Q: What does PBE give for Pb2TeSe (No. 123)?
A: The volume is 32.9 A^3/atom.

Q: What does r2SCAN give for Fe2CoNi (Pmmm) (remark: doubtful: it includes the strain energy of another functional's geometry)?
A: The formation energy from the elements is -0.02 eV/atom.

Task: estimate the Tersoff (force field) result for Si2C3(001) surface (No. 12) (12.7 Å film).
Answer: surface formation energy 2.32 J/m2

Task: estimate the rSCAN result for TaNbP2 (Cm).
Answer: calculated energy gap between occupied and unoccupied states 0.000 eV

Q: What does LDA give for V3Si4As2(001) surface (No. 21) (12.9 Å film)?
A: The calculated band gap is 0.00 eV.

Task: estimate the r2SCAN result for a (110) slab of AlSb (about 9 Å thick).
Answer: electron affinity χ 4.18 eV

Q: What does r2SCAN give for Al4Ga4SiGe3O20 (No. 1)?
A: The effective mass of electrons is 0.38 m_e.

Q: What does PET-OMat-S (machine-learned potential) give for Fe4Mn3 (No. 166)?
A: The Hill-averaged shear modulus GH is 77.32 GPa, the polycrystalline Young's modulus (Hill) is 205.5 GPa, the C11 is 334.5 GPa, the C12 is 145.1 GPa, the C13 is 118.7 GPa and the C33 is 365.7 GPa.

Q: What does PET-OMAD-S (machine-learned potential) give for SnCa2Ge(010) surface (No. 38) (4.6 Å film)?
A: The surface formation energy is 0.73 J/m2.

Task: estimate the PBE result for a P-on-C substitution in Si2CGe (No. 160) (1 in 7).
Answer: density of states N(E) averaged over approximately EF ± 0.4 eV 0.222 states/eV per atom

Q: What does LDA give for a neutral Li-on-Nb antisite in ferroelectric NbLiO3 (40-atom cell, from the pure elements)?
A: The E_form is 13.51 eV.

Q: What does PBE give for the (11-20) surface of Ga4P2AsSb (R3m) (6.1 Å film)?
A: The IP is 5.05 eV.

Q: What does PET-OMAD-S (machine-learned potential) give for Ga3In2AlSb6 (No. 157)?
A: The polycrystalline longitudinal elastic wave velocity vl is 3.723 km/s, the speed of sound (shear waves, polycrystal) is 2.042 km/s and the elastic Debye temperature θD is 216.7 K.

Q: What does PBEsol give for a Ce-on-Si substitution (site 1 of 4) in GeSi2N4 (No. 6) (1 in 8)?
A: The lattice constant a is 7.816 Å, the b-axis length is 3.045 Å, the unit-cell parameter c is 8.039 Å, the average distance from the dopant site to its 4 nearest neighbors is 2.118 Å and the volumetric strain based on volume per atom is 5.899 %.

Task: estimate the PET-MAD-S 1.6 (machine-learned potential) result for LiAgS (No. 63) (remark: doubtful: it relaxed to a cell whose proportions differ from the given one's by over 8%).
Answer: volume 19.1 A^3/atom

Task: estimate the PBE result for a (11-20) slab of GaAlSbBi (about 9 Å thick (on the ordered crystal's own axes), with As for the outermost Bi).
Answer: average nearest-neighbor distance 2.608 Å, z_max − z_min of the atomic positions 7.010 Å and shortest interatomic distance between a substituted site and the remainder of the film 2.487 Å

Q: What does BLYP give for a neutral Ag vacancy (site 1 of 2) in LiAg (P3m1) (36-atom cell, Ag-rich) (remark: doubtful: it includes the strain energy of another functional's geometry)?
A: The E_form is 0.65 eV.

Task: estimate the PBE result for a Ga-on-Si substitution (site 2 of 3) in WSiC2 (No. 156) (1 in 12).
Answer: ΔE_sub 1.08 eV

Task: estimate the r2SCAN+rVV10 result for a two-dimensional (2D) nanosheet of Sc2Te3 (No. 166) (3 layers).
Answer: calculated minimum direct band gap 1.262 eV

Task: estimate the PBE result for PbSnBi2 (P3m1).
Answer: calculated band gap 0.00 eV

Task: estimate the PBE result for InAlO3(11-20) surface (No. 161) (7.8 Å film).
Answer: electron affinity χ 4.84 eV

Task: estimate the r2SCAN+D3(BJ) result for BiSb3S6 (No. 8).
Answer: D_calc 4.982 g/cm³, average nearest-neighbor distance 2.513 Å, lattice constant a 14.43 Å, b-axis length 3.821 Å, unit-cell parameter c 9.338 Å and conventional unit cell angle β 96.83 °

Q: What does rev-vdW-DF2 give for Hg3Li(0001) surface (No. 194) (7.1 Å film)?
A: The density of states N(E) averaged over approximately EF ± 0.2 eV is 0.418 states/eV per atom.

Task: estimate the SCAN result for the neutral Sc vacancy in GaScN2 (No. 166) (28-atom cell, from the pure elements) (remark: doubtful: it includes the strain energy of another functional's geometry).
Answer: E_form 9.13 eV

Q: What does PBEsol give for CdH2(111) surface (No. 225) (8.8 Å film)?
A: The E_vac − EF is 4.65 eV.

Task: estimate the LDA result for Zn2Cd3S3Se2(11-20) surface (No. 160) (4.1 Å film).
Answer: calculated minimum direct band gap 2.410 eV

Task: estimate the LDA result for the (100) surface of GaAl2P3 (I-4m2) (7.8 Å film).
Answer: IP 5.81 eV

Q: What does PBE give for a neutral F interstitial in SnGe2 (P3m1) (24-atom cell, Ge-rich)?
A: The E_form is -2.04 eV.

Q: What does HSE06@PBE give for a two-dimensional (2D) nanosheet of MoWS4 (No. 6) (3 layers)?
A: The calculated minimum direct band gap is 2.081 eV.
When bulk MoWS4 (alloy, P63/mmc) is measured, the smallest direct gap is 1.92 eV (80 K, reflectance).

Q: What does PET-OMAD-S (machine-learned potential) give for a P-on-C substitution (site 1 of 2) in Si5C2Ge3 (No. 8) (1 in 6)?
A: The ΔE_sub is -1.48 eV.

Task: estimate the SevenNet-0 (machine-learned potential) result for a N-on-O substitution (site 2 of 3) in Nb3TaO8 (No. 65) (1 in 16).
Answer: ΔE_sub 2.22 eV

Q: What does HSE06@PBE give for CsCNO(100) surface (No. 62) (7.8 Å film)?
A: The calculated minimum direct band gap is 5.648 eV.